DFT results

Be<sub>4</sub>Na<sub>2</sub>SiP<sub>2</sub> (I4/mmm) by LAK → calculated bandgap 0.39 eV
thallium tantalum selenide (P-43m) by HSEsol → total magnetic moment per atom 0.00 μB per atom
FeS<sub>2</sub>O<sub>6</sub>F<sub>2</sub> (P1) by PBEsol+U+V → d character of the VBM (PBEsol+U+V) 8 %, average linear-response Hubbard U 8.13 eV, average metal–ligand intersite Hubbard V from linear response 1.34 eV
Sc3Zr5Co4Si8 (Pm) by r2SCAN meta-GGA → ΔH<sub>f</sub> -0.85 eV/atom
diiron trioxide (Ima2) by r²SCAN+U → ΔH<sub>f</sub> -1.64 eV/atom [experiment: Fe2O3 (R-3c): formation enthalpy = -198.5 kcal/mol (291 K)]
NiLaBa<sub>2</sub>O<sub>5</sub> (Ima2) by r2SCAN meta-GGA → ΔH<sub>f</sub> -2.62 eV/atom
P<sub>2</sub>Te<sub>3</sub> (Cm) by r²SCAN+D4 → calculated monolayer E<sub>g</sub>,dir − E<sub>g</sub> 0.16 eV, ionisation energy of a free-standing layer 5.47 eV, vacuum level offset ΔE<sub>vac</sub> between the two sides of an isolated layer 0.10 eV, calculated E<sub>g</sub>(monolayer) − E<sub>g</sub>(bulk) 1.45 eV, isolated-layer net areal moment density m/A 0 μB per nm²
CsTl4Br5 (P4/m) by DFT (PBE) → mass density 6.34 g/cm^3, E<sub>compound</sub> − E<sub>competing</sub> phases 49 meV per atom, atomisation energy per atom 2.58 eV/atom
W2NiBe2Si (C2/m) by r2SCAN meta-GGA → bulk modulus K 261 GPa
AgNa<sub>5</sub>As<sub>2</sub> (R-3m) by r2SCAN meta-GGA → volume 23.5 Å3/atom
LiCaClF2 (P4/nmm) by r2SCAN meta-GGA → volume 15.7 Å3/atom
NaAuSe2 (P4/mbm) by HSEsol → calculated E<sub>g</sub>^dir 1.48 eV, mass density 6.56 g/cm^3, E<sub>compound</sub> − E<sub>competing</sub> phases 41 meV per atom
K2Ag3InTe4 (P42/mcm), element: K by a learned potential, harmonic, on a structure that the potential relaxed and DFT didn't → lowest Γ-point optical phonon frequency from a machine-learned potential (negative if imaginary) 15 1/cm, ML-potential frequency of the top Gamma-point phonon excluding the LO shift 175 1/cm, phonon ω<sub>min</sub> over cell-doubling q (ML potential, < 0 if imaginary) 8 1/cm, largest imaginary phonon frequency from a machine-learning potential (given as negative, 0 if none) 0 1/cm, maximum phonon frequency (machine-learning potential) 175 1/cm, ⟨ω<sub>ph</sub>⟩ (ML potential) 85 1/cm
ReO3-type titanous fluoride by DFT (PBE) → mass density 2.83 g/cm^3, E<sub>compound</sub> − E<sub>competing</sub> phases -189 meV per atom, atomisation energy per atom 5.53 eV/atom, N(E<sub>F</sub>) 0.55 per eV per atom [experiment: TiF3 (R-3c): density = 2.98 g/cm³, cohesive energy = 5.36 eV per atom (heats of formation)]
BeZnTe<sub>2</sub> (P-4m2) by r²SCAN+rVV10 → bulk modulus K 56 GPa
aluminium orthophosphate (I-4) by r2SCAN meta-GGA → volume 15.3 Å3/atom [experiment: volume = 12.94 Å³/atom (diffraction)]
BaGeF6 (R-3m) by DFT (PBE) → mass density 4.61 g/cm^3, atomisation energy per atom 4.65 eV/atom [experiment: density = 4.56 g/cm³]
RhCoGe (Pnma), non-spin-polarized by r2SCAN meta-GGA → calculated bandgap 0.00 eV
V<sub>2</sub>NaHSe<sub>2</sub> (C2/m) by r²SCAN+rVV10 → largest atom-resolved magnetic moment 1.64 μ_B, net magnetization 0.00 T, magnetic energy difference ΔE = E<sub>other</sub> − E<sub>FM</sub> (lowest-energy other order) -415 meV per magnetic atom
LaCuF6 (R-3m) by r2SCAN meta-GGA → shear modulus 41 GPa, modulus of elasticity in tension 109 GPa
Fe<sub>3</sub>LiO<sub>5</sub> (P2<sub>1</sub>) by r²SCAN+U → largest atom-resolved magnetic moment 3.69 μ_B, net magnetization 0.00 T, magnetic energy difference ΔE = E<sub>other</sub> − E<sub>FM</sub> (lowest-energy other order) -293 meV per magnetic atom
Cu4FeGe2S7 (C2) by r2SCAN meta-GGA → volume 18.3 Å3/atom
K2PuCl6 (C2/m) by r²SCAN+rVV10 (remark: the magnetic order is undecided) → total magnetic moment per atom 0.44 μB per atom
FeSc2O4(OH) (P3m1) by r²SCAN+rVV10 → mass density 3.88 g/cm^3, E<sub>compound</sub> − E<sub>competing</sub> phases 52 meV per atom, atomisation energy per atom 6.12 eV/atom
NiCo<sub>2</sub>Sr<sub>2</sub>Si<sub>5</sub> (P4mm) by r2SCAN meta-GGA (remark: the magnetic order is undecided) → largest atom-resolved magnetic moment 0.75 μ_B, net magnetization 0.00 T, magnitude of the spin polarization at the Fermi level 0.0 %, magnetic energy difference ΔE = E<sub>other</sub> − E<sub>FM</sub> (lowest-energy other order) -2 meV per magnetic atom
SrO (P63/mmc) by PBE0 → calculated E<sub>g</sub>^dir 5.58 eV, mass density 5.06 g/cm^3 [experiment: SrO (phase not stated): smallest direct gap = 5.79 eV (2 K, at X); SrO (rock-salt, Fm-3m): density = 5.1 g/cm³]
Ti<sub>10</sub>MgH<sub>8</sub> (I4/mmm) by DFT (PBE) → volume 10.8 Å3/atom
Cd<sub>3</sub>Ag<sub>10</sub>Mg<sub>2</sub>Gd<sub>5</sub> (I4/mmm) by r2SCAN meta-GGA → total magnetic moment per atom 1.93 μB per atom
Ir<sub>2</sub>MnMg (Fm-3m) by r2SCAN meta-GGA → total magnetic moment per atom 0.00 μB per atom
RbCuCl3 (Pbcn) by r²SCAN+rVV10 → volume 24.7 Å3/atom [experiment: volume = 25.63 Å³/atom (diffraction)]
half-Heusler lithium zinc arsenide (F-43m) by AFQMC on cohesion (against r²SCAN) → change in cohesive energy on going from DFT to auxiliary-field QMC 0.00 eV/atom
TcNiI<sub>6</sub> (P4<sub>2</sub>/m) by a test of r²SCAN+rVV10's magnetic order (no splitting calculated) → average altermagnetic spin splitting (HSE06) 0.000 eV